{"formula": "MgSc4ZnO8", "sg": "R3m", "case": "B substituting for Zn, 1 in 4", "xc": "r²SCAN+rVV10", "substitution energy [eV]": 2.02}
{"formula": "rhombohedral tetraaluminium tricarbide", "sg": "R-3m", "case": "Rh_Al defect (4-fold site), 1 in 28", "xc": "HSE06 hybrid DFT", "calculated widest gap near the Fermi level [eV]": 1.468, "calculated gap between filled and empty levels [eV]": 1.468, "lab value": "undoped Al4C3 (R-3m): band gap 3.0 eV (approximate value)"}
{"formula": "BiBr", "sg": "P-1", "case": "Sn substituting for Bi (site 1 of 4), 1 in 16", "xc": "MGGAC", "calculated widest gap near the Fermi level [eV]": 0.500, "calculated gap between filled and empty levels [eV]": 0.473, "lab value": "undoped BiBr (C2/m): band gap 0.22 eV (infrared absorption at room temperature)"}
{"formula": "RhPt4", "sg": "I4/m", "xc": "r2SCAN meta-GGA", "lattice constant a [Å]": 6.195, "lattice constant c [Å]": 3.914, "density [g/cm³]": 19.53, "mean distance to the nearest neighbour [Å]": 2.759, "shortest distance between two atoms [Å]": 2.758}
{"formula": "Ti2RhNiSb2(11-20) surface", "sg": "R3m", "case": "8.4 Å film", "xc": "r2SCAN meta-GGA", "remark": "doubtful: it includes the strain energy of another functional's geometry", "surface energy [J/m²]": 1.32}
{"formula": "ordered Ta0.5Nb0.5P", "sg": "C2", "xc": "HSE06 hybrid DFT", "calculated gap between filled and empty levels [eV]": 0.031}
{"formula": "LaCuO3(010) surface", "sg": "Pbcm", "case": "6.3 Å film", "xc": "r2SCAN meta-GGA", "electron affinity [eV]": 3.96}
{"formula": "CoCu7(010) surface", "sg": "P21/m", "case": "3.7 Å film", "xc": "GGA-PBEsol", "surface energy [J/m²]": 2.02}